vdW-DF2 gives monoclinic Zr2Mo5CrN8 in P2/m, No. 10 (under 6 GPa) a cell volume per atom of 11 Å^3/atom.
EAM (force field) predicts that Ag in Fm-3m has a cell volume per atom of 17 Å^3/atom. In experiments on it, the volume is 17.06 Å³/atom (diffraction).